Calculated properties

Experiment gives HfO2 (phase not stated) a formation enthalpy of -1140 kJ/mol, or -3.94 eV/atom (298 K). We ran DFT-r2SCAN on rutile HfO2 in P42/mnm (remark: doubtful: it includes the strain energy of another functional's geometry) and found that its ΔE_f is -3.89 eV/atom.
When MoReS4 in C2/m is calculated with PET-OMAD-S (machine-learned potential) (remark: doubtful: it includes the strain energy of another functional's geometry), the ΔE_f is -0.69 eV/atom.
When CdHgSeTe in R3m is calculated with DFT-PBE (remark: doubtful: it includes the strain energy of another functional's geometry), the ΔE_f is -0.34 eV/atom.
When TiMoN2 in P-6m2 is calculated with DFT-PBE, the ΔE_f is -1.03 eV/atom.
When Co3Ge2SeS in R3m is calculated with DFT-PBEsol, the ΔE_f is -0.25 eV/atom.
When In3GaSbN3 in Pm is calculated with PET-OMat-S (machine-learned potential), the ΔE_f is 0.10 eV/atom.
We ran MACE-MPA-0 (machine-learned potential) on HfNbZrTiO8 in Pm and found that its ΔE_f is -3.22 eV/atom.
When TiMo in Cmmm is calculated with SCAN (remark: doubtful: it includes the strain energy of another functional's geometry), the ΔE_f is -0.06 eV/atom.
We ran DFT-PBEsol on Mo4FeCoB4 in P4/m (remark: doubtful: it includes the strain energy of another functional's geometry) and found that its ΔE_f is -0.48 eV/atom.
Measurements on InSb (F-43m) find a formation enthalpy of -29.3 kJ/mol, or -0.152 eV/atom (zincblende, 298 K). We ran PET-MAD-S 1.6 (machine-learned potential) on zinc-blende InSb in F-43m and found that its ΔE_f is -0.24 eV/atom.
When SnGeO4 in Pmmm is calculated with SevenNet-0 (machine-learned potential), the ΔE_f is -1.60 eV/atom.
When LiS in P63/mmc is calculated with DFT (LDA), the ΔE_f is -1.07 eV/atom.
When Al3GaAs4 in P-43m is calculated with MACE-MPA-0 (machine-learned potential), the ΔE_f is -0.46 eV/atom.
When a sheet of GeSb2Te4 in R3m (1 layer) is calculated with PET-MAD-S 1.6 (machine-learned potential) (remark: doubtful: it includes the strain energy of another functional's geometry), the ΔE_f is -0.08 eV/atom.
When Hf2Ti3CN4 in R-3m is calculated with DFT-PBEsol, the ΔE_f is -1.69 eV/atom.
We ran DFT-r2SCAN on Sr2ZrTiO6 in Fm-3m and found that its ΔE_f is -3.50 eV/atom.
When SrPd4Pt in Cmmm is calculated with MACE-MPA-0 (machine-learned potential), the ΔE_f is -0.42 eV/atom.
When Cs3Bi2AsF18 in P-3 is calculated with DFT (LDA), the ΔE_f is -2.49 eV/atom.
In the lab, LiCuO (I4/mmm) shows a formation enthalpy of -391.1 kJ/mol (powder, 298 K, HCl solution calorimetry at room temperature). We ran MACE-MPA-0 (machine-learned potential) on LiCuO in I4/mmm and found that its ΔE_f is -1.29 eV/atom.
When an isolated sheet of NbW3S8 in Cm (layer count 1) is calculated with DFT (LDA) (remark: doubtful: it includes the strain energy of another functional's geometry), the ΔE_f is -1.09 eV/atom.
In experiments on ZrCl4 (P2/c), the formation enthalpy is -980.5 kJ/mol (single crystal, 298 K). When ZrCl4 in P2/c is calculated with PBE+D3(BJ), the ΔE_f is -1.92 eV/atom.
We ran DFT-PBEsol on Cs4H4Se3SO16 in P1 and found that its ΔE_f is -1.32 eV/atom.
When zinc-blende SiGe in F-43m is calculated with PW91 (remark: doubtful: it includes the strain energy of another functional's geometry), the ΔE_f is 0.03 eV/atom.
We ran DFT-PBE on HfZrGe2O8 in I-4 and found that its ΔE_f is -2.53 eV/atom.
When BiSb3Te6 in Cm is calculated with PET-OMAD-S (machine-learned potential) (remark: doubtful: it includes the strain energy of another functional's geometry), the ΔE_f is -0.09 eV/atom.
When GaAl3PSb3 in Pm is calculated with r2SCAN+rVV10 (remark: doubtful: it includes the strain energy of another functional's geometry), the ΔE_f is -0.27 eV/atom.
When FeCo2Ni in I-4m2 is calculated with PET-OMat-S (machine-learned potential), the ΔE_f is -0.02 eV/atom.
When HfTiN2 in Pmmn is calculated with DFT-PBE, the ΔE_f is -1.59 eV/atom.
When WReS4 in C2/m is calculated with PET-MAD-S 1.6 (machine-learned potential) (remark: doubtful: it includes the strain energy of another functional's geometry), the ΔE_f is -0.67 eV/atom.
In experiments on TaC (Fm-3m), the formation enthalpy is -143.6 kJ/mol, or -0.7442 eV/atom (298 K). When WC-type TaC in P-6m2 is calculated with DFT-PBEsol, the ΔE_f is -0.26 eV/atom.
When GaLu3O6 in R3 is calculated with MACE-MPA-0+D3(BJ) (machine-learned potential), the ΔE_f is -3.41 eV/atom.
We ran rev-vdW-DF2 on an isolated sheet of Mg3Br4Cl2 and found that its ΔE_f is -1.73 eV/atom.